Compound; Symmetry; Case; Functional; Remark; Calculated Eg^dir [eV]; observed
antifluorite Rb₂S; Fm-3m; +1.2% biaxial strain in the (110) plane; HSE06; -; 3.388; -
beta-cristobalite SiO2; I-42d; at 8 GPa; GW (G0W0@PBE); -; 9.886; SiO2 (P42/mnm) at ambient pressure: optical gap = 8.75 eV (single crystal, 290 K, optical absorption threshold)
LiZnP; F-43m; -2.25% uniaxial strain along [111]; GW (G0W0@PBE); -; 2.364; -
KO₃Br; R3m; +2.4% biaxial strain in the (0001) plane; HSE06@PBE; -; 5.139; -
B3 BeS; -; -; GW (G0W0@PBE); -; 7.252; -
rocksalt NaI; -; -; PBEsol; -; 3.584; band gap = 5.9 eV (rock salt, mostly low-temperature values)
galena (PbS); -; +1.2% biaxial strain in the (001) plane; LDA; doubtful: the gap is so narrow that the bands may be crossed or inverted; 0.056; unstrained PbS (rocksalt, Fm-3m): smallest direct gap = 0.41 eV (300 K)
rocksalt BaO; -; at 6 GPa; PBEsol; -; 1.554; BaO (NaCl type, Fm-3m) at ambient pressure: smallest direct gap = 3.98 eV (single crystal, 2 K, direct gap at X point)
RbLaO2; R-3m; -; HSE06@PBE; -; 4.930; -
AlSb; F-43m; -; GW (G0W0@PBE); -; 2.283; smallest direct gap = 2.22 eV (300 K, optical)
zinc-blende ZnSe; F-43m; at 1.5 GPa; PBEsol+D3(BJ); -; 1.373; ZnSe (sphalerite, F-43m) at ambient pressure: band gap = 2.58 eV (at Γ)
half-Heusler TiPtGe; F-43m; -; PBEsol0; -; 3.382; -